NbV2Mo3 in P4/mmm by r²SCAN => ⟨q$_{Bader}$⟩(Nb) 0.52 e, ⟨q$_{Bader}$⟩(V) 0.65 e, ⟨q$_{Bader}$⟩(Mo) -0.61 e
K$_{4}$BaV$_{2}$S$_{8}$ in Ibam by r2SCAN+rVV10 => shear modulus 13.0 GPa, E 33.4 GPa, Poisson ratio (ν) 0.28, D$_{calc}$ 2.70 g/cm3, B 25.3 GPa, universal anisotropy index A^U 0.21
K$_{4}$BiH in Cmcm by r2SCAN+rVV10 => nearest-neighbour K–H distance 2.60 Å, nearest-neighbour K–Bi distance 3.68 Å
Ba$_{5}$Ga$_{6}$O$_{14}$ in Cmc2$_{1}$ by r²SCAN => effective electron mass in the a direction 0.33 m_0, electron effective mass along [010] 0.38 m_0, effective electron mass in the c direction 0.49 m_0
Heusler CuAuZn$_{2}$ in Fm$\bar{3}$m by r²SCAN => D$_{calc}$ 11.5 g/cm3
La$_{4}$CoBi in C2/m by r²SCAN => unscreened plasma energy of the conduction electrons 2.21 eV, minimum unscreened ħω_p over polarizations 1.54 eV, lowest plasmon frequency 10.79 eV, plasmonic figure of merit −ε′/ε″ at 633 nm 0.05, fraction of incident sunlight absorbed by an opaque specimen 44 %, daylight transmittance of a 10 nm film 27 %
Co4Ni in Immm by r²SCAN => E$_{f}$ 0.01 eV per atom
Ca$_{4}$LaZn$_{5}$ in P4/mmm by r²SCAN => magnetization 0.011 T, spin polarisation at the Fermi level 5 %
Cu3MnO6 in Cmmm by HSE => calculated bandgap energy 0.73 eV
YMg$_{2}$Al in F$\bar{4}$3m by r²SCAN => CIE L* 81, CIE 1976 a* coordinate 1, b* (CIELAB color) -5, C* value in CIELAB color space 5
CaZrGe$_{2}$O$_{7}$ in C2 by r²SCAN => electron DOS effective mass 0.52 m_0, effective DOS N$_{c}$ (T = 300 K) 9.4e+18 cm⁻³, CB1–CB2 separation 0.62 eV, m$_{h}$ 3.4 m_0, hole density-of-states effective mass 4.9 m_0, N$_{V}$ (300 K) 2.7e+20 cm⁻³
RbNa$_{2}$Cu$_{3}$P$_{2}$ in R$\bar{3}$m by r²SCAN => nearest-neighbour Cu–P distance 2.24 Å, nearest-neighbour Na–P distance 3.07 Å, nearest-neighbour Rb–Na distance 3.45 Å
Pt$_{4}$Cu$_{5}$Ge in P$\bar{1}$ by r²SCAN (remark: metallic, and in good metals electrons carry most of the heat) => bulk-to-shear modulus ratio 3.25, longitudinal sound velocity v$_{L}$ 4.42 km/s, shear wave velocity 2.06 km/s, v$_{m}$ 2.32 km/s, Debye temperature 292 K, theoretical minimum κ$_{L}$ 0.84 W/mK
C$_{15}$H$_{11}$N$_{3}$O$_{4}$S in P2$_{1}$ by r2SCAN+rVV10 => electron m* at 5° relative to [10$\bar{1}$] 1.7 m_0, electron m* at 24° relative to [101] 3.2 m_0
Cs2TcCl5F in I4mm by r2SCAN+rVV10 => E$_{f}$ -1.96 eV per atom
SrYCr$_{2}$O$_{8}$ in F222 by r2SCAN+U => T$_{CW}$ 14 K
Tl$_{2}$BeSnSe$_{4}$ in I$\bar{4}$ by r2SCAN+rVV10 => m$_{e}$* (∥ ab) 0.99 m_0, effective electron mass in the c direction 0.93 m_0
In2TaBr8 in P-1 by r2SCAN+rVV10 => ΔE$_{hull}$ 80 meV per atom, energy of cohesion 3.24 eV per atom, D$_{calc}$ 4.90 g/cm3, formation energy with SOC -0.920 eV per atom
KSrNpBr$_{6}$ in P$\bar{3}$1c by r2SCAN+rVV10 => volume 38.1 A^3/atom
CuSO$_{4}$·3H$_{2}$O in Cc by r2SCAN+U+rVV10 => volume 8.6 A^3/atom; vs experimental value: volume = 8.85 Å³/atom (diffraction)
BiHgI in C2/m by r2SCAN + spin-orbit coupling => band gap E$_{g}$ including spin-orbit coupling (r2SCAN) 0.00 eV
V$_{4}$AlGeC$_{2}$ in P$\bar{6}$m2 by r²SCAN => modulus of the germanium nuclear quadrupole coupling e²Qq/h 85.9 MHz, frequency of the uppermost Ge NQR line 14.3 MHz, EFG V$_{zz}$ (C) 0.05 ×10²¹ V/m², η$_{Q}$(C) 0.00
TlPbTeI in R3m by r2SCAN+rVV10 => ⟨q$_{Bader}$⟩(Tl) 0.53 e, ⟨q$_{Bader}$⟩(Pb) 0.82 e, ⟨q$_{Bader}$⟩(Te) -0.77 e, ⟨q$_{Bader}$⟩(I) -0.58 e
C$_{15}$H$_{13}$FN$_{2}$O in P2$_{1}$ by r2SCAN+rVV10 => volume 9.5 A^3/atom
La$_{2}$ScTiO$_{6}$ in P2$_{1}$/c by r2SCAN+U => calculated a$_{V}$ (lowest direct gap) 5.67 eV, d ln M/d ln V 0.15, B 166 GPa
Sc$_{4}$Cd$_{3}$Al in P4/mmm by r²SCAN => E$_{f}$ -0.36 eV per atom
C18H24CuN12O10V2 in P-1 by r2SCAN+rVV10 => energy separation between the spin-up and spin-down valence band maxima 0.21 eV, energy separation between the spin-up and spin-down conduction band minima 0.94 eV
Sr$_{2}$RhPdAl$_{6}$ in R$\bar{3}$m by r²SCAN => EFG V$_{zz}$ (Pd) 3.85 ×10²¹ V/m², η$_{Q}$(Pd) 0.00, modulus of the palladium nuclear quadrupole coupling e²Qq/h 61.5 MHz, frequency of the uppermost Pd NQR line 18.4 MHz, EFG V$_{zz}$ (Al) -3.67 ×10²¹ V/m², η$_{Q}$(Al) 0.30
YbPa$_{3}$O$_{8}$ in Pm$\bar{3}$m by r²SCAN => magnetization 0.074 T, spin polarisation at the Fermi level 92 %
BaLaI$_{4}$ in C2/c by r2SCAN+rVV10 => K$_{0}$ 25 GPa
Nd$_{3}$NbO$_{7}$ in Pnma by r2SCAN shifted to the HSE06 gap => long-wavelength refractive index 2.07, optical permittivity ε$_{opt}$ 4.28, index of refraction at 589 nm 2.12, birefringence in the long-wavelength limit 0.058, optical anisotropy Δn (589 nm) 0.065, Abbe number 32
Ni$_{4}$CoFeS$_{8}$ in F$\bar{4}$3m by r²SCAN => magnetization 0.13 T, spin polarisation at the Fermi level -64 %